Rh3Co4Ru5 (space group C2, monoclinic) | SevenNet-0 (machine-learned potential) | compression modulus: 222 GPa
LaFe2Ge2 (space group I4/mmm, tetragonal) | DFT (PBE) | length of lattice vector a: 4.143 Å | cell length c: 10.18 Å | theoretical density: 7.527 g/cm^3 | ⟨d_NN⟩: 2.535 Å | smallest interatomic separation: 2.354 Å; vs experimental value: a = 4.11, c = 10.581 Å (CeAl2Ga2 type)
LaYO3 (space group P3m1), (11-20) surface, 3.8 Å film | HSE06@PBE | theoretical E_g^dir: 4.579 eV
Ga2AlInO6 (space group R3, rhombohedral) | DFT (PBEsol) (remark: doubtful) | harmonic mean of the directional hole effective masses: 1.504 mₑ
NbIrSi (space group Pnma, orthorhombic), (010) surface, 7.6-Å-thick slab | PW91 | near-Fermi-level density of states (DOS, window half-width ≈ 0.2 eV): 0.785 states/eV per atom
α-PbF2 (space group Pnma) | HSE06@PBE | theoretical band-gap energy: 5.55 eV; vs experimental value: PbF2 (Fm-3m): band gap = 5.84 eV (298 K, reflectance)
1T-HfTe2 | PBE+D3(BJ) | near-Fermi-level density of states (DOS, window half-width ≈ 0.4 eV): 0.292 states/eV per atom
MgGeN2 (space group R-3m), (10-10) surface, 3.4 Å film | DFT (PBEsol) | surface formation energy: 2.38 J m⁻²
NbMoS4 (space group P-6m2, hexagonal), As on the S site (next to 3 Nb), site fraction 1/16 | PBE+D3(BJ) | length of lattice vector a: 3.215 Å | cell length c: 12.05 Å | average of the 3 shortest interatomic distances from the doping site: 2.642 Å | relative change in volume per atom: 0.198 %
RbBF4 (space group Cmcm, orthorhombic), neutral F vacancy (site 2 of 2), 36-atom supercell, elemental reference states | DFT (PBE) (remark: doubtful: it includes the strain energy of another functional's geometry) | formation energy: 6.32 eV
ordered Ge0.5Si0.5O2 (space group Pmn2_1, orthorhombic), (100) surface, 4.1-Å-thick slab | DFT (LDA) | VBM depth below vacuum: 7.49 eV
chalcopyrite AgAlS2, neutral S vacancy, cell size N_atoms = 32 | DFT (PBE) | maximum host-atom displacement: 1.209 Å